Simulation summary

Compound, Space group, System, lab value, Functional, Remark, Result
Ni6Ga4AlIn, I4/mmm, -, -, DFT (r2SCAN), -, lattice constant a 4.126 Å; lattice constant c 17.55 Å; density 8.587 g/cm³; mean distance to the nearest neighbour 2.491 Å
SnZn3SSe3, Pmm2, -, -, DFT (PBEsol), doubtful, hole mass (harmonic mean over directions) 0.425 m_e
GeBi2Te4, R-3m, under uniaxial strain of -2.4% in the [1-100] direction, -, r2SCAN+rVV10, -, lowest optical phonon at the zone centre (negative if imaginary) 27.03 cm⁻¹
VIrSn, F-43m, -, -, DFT (LDA), -, energy of formation -0.29 eV/atom
strontium acetylide, P4_2/mnm, -, SrC2 (I4/mmm): volume 19.09 Å³/atom (diffraction), DFT (LDA), -, volume 19.4 Å³/atom
CaCdAsH, P6_3mc, under uniaxial strain of +1% in the [11-20] direction, -, GAM, doubtful, mean electronic relative permittivity 9.296; long-wavelength refractive index (mean over directions) 3.049
PdCuIn4, I422, -, -, r2SCAN+rVV10, doubtful, density of states within about 0.2 eV of the Fermi level 0.371 states/eV per atom
titanium monoaluminide, Fd-3m, -, -, DFT (PBEsol), -, "density of states within about 0.2 eV of the Fermi level 1.073 states/eV per atom; mean Fermi velocity 2.916 10⁵ m/s; spin polarisation near the Fermi level -19.30 %; Drude plasma energy (mean over directions) 4.285 eV; resistivity times mean free path, ρλ (mean over directions) 9.525 10⁻¹⁶ Ω m²"
Y2Ru4Ge2AsP, Amm2, -, -, PBEsol+SOC, -, density of states within about 0.4 eV of the Fermi level 0.410 states/eV per atom
Ag4Zn2Si2Se3S5, P1, +4.5% uniaxial strain along [100], -, DFT (PBEsol), -, "energy relative to the unstrained cell 11.64 meV/atom; uniaxial stress, positive in tension 3.923 GPa"
Ga4PAsSb2, I-4, -, -, DFT (PBEsol), -, volume 24.7 Å³/atom
trivanadium silicide, Pm-3m, -, -, PBEsol+DMFT, -, largest lasting moment of a d shell in the paramagnet 0.324 μB; largest instantaneous moment of a d shell 1.850 μB; mass enhancement of the quasiparticles 1.381
Rb2GeF4Br2, I4/mmm, (100) plane strained biaxially by +1.5%, -, DFT (PBEsol), -, lowest optical phonon at the zone centre (negative if imaginary) 36.16 cm⁻¹; mean electronic relative permittivity 2.339; long-wavelength refractive index (mean over directions) 1.529
anatase titanium(IV) oxide, I4_1/amd, under uniaxial strain of +0.8% in the [001] direction, "TiO2 (I41/amd): thermal conductivity 13.9 W/(m K) (film, 345 nm, in the basal plane, 295 K, beam-offset time-domain thermoreflectance), thermal conductivity 4.3 W/(m K) (film, 345 nm, along c, 295 K, time-domain thermoreflectance); TiO2 (anatase, I41/amd): thermal conductivity 5.7 W/(m K) (300 nm polycrystalline sputtered film, through-thickness, electrical conductivity below 3 S/m, pulsed light heating thermoreflectance)", PET-OMAD-S (machine-learned potential), -, lowest optical phonon at the zone centre (negative if imaginary) 128.5 cm⁻¹; mean lattice thermal conductivity at 300 K 8.871 W/(m K); lattice thermal conductivity across the c axis at 300 K 10.61 W/(m K); lattice thermal conductivity along the c axis at 300 K 5.391 W/(m K); mean lattice thermal conductivity at 300 K with a single isotope of each element 8.896 W/(m K)
CuC2N2S2, P-1, -, -, PET-OMat-S (machine-learned potential), doubtful: it includes the strain energy of another functional's geometry, energy of formation 0.20 eV/atom
NbVMo, P3m1, -, -, DFT (PBEsol), without LO-TO splitting, top optical phonon 227 cm-1
manganous oxide, P6_3mc, -, "MnO (Fm-3m): ordered moment 5 μB (for Mn, neutron diffraction)", DFT (LDA), not the ground state, density of states within about 0.2 eV of the Fermi level 0.538 states/eV per atom; spin polarisation near the Fermi level -26.73 %; largest spin moment on one atom 4.318 μB
Ni4Se3O, I-42m, -, -, PET-MAD-S 1.6 (machine-learned potential), doubtful: the cell and its end members may not have kept one structure, energy of mixing from NiO and NiSe in the P42/mmc structure 169.6 meV/atom
Cd2PdCuP2, P-6m2, -, -, DFT (PBEsol), -, calculated band gap 0.00 eV
CaAsH, P2_1/m, lattice parameters set to SrAsH values, -, DFT (r2SCAN), without LO-TO splitting, top optical phonon 2002 cm-1
Ag2HfCl6, P-31m, -, -, PET-OMAD-S+D3(BJ) (machine-learned potential), -, volume 23.1 Å³/atom
Mg2Cd3HgTe6, P3m1, -, -, PET-OMat-S (machine-learned potential), -, shear modulus (Hill average) 12.51 GPa; Young's modulus (Hill average) 33.49 GPa; elastic constant C11 55.51 GPa; elastic constant C12 26.75 GPa; elastic constant C13 22.33 GPa; elastic constant C33 57.18 GPa
Sn3GeC2Pb2, R3m, -, -, DFT (PBEsol), -, density of states within about 0.4 eV of the Fermi level 0.369 states/eV per atom; highest zone-centre vibration of the computed cell 665.8 cm⁻¹
Na2HgBrCl3, Amm2, -, -, DFT (LDA), doubtful: it includes the strain energy of another functional's geometry, energy of mixing from Na2HgBr4 and Na2HgCl4 in the Cmmm structure -9.195 meV/atom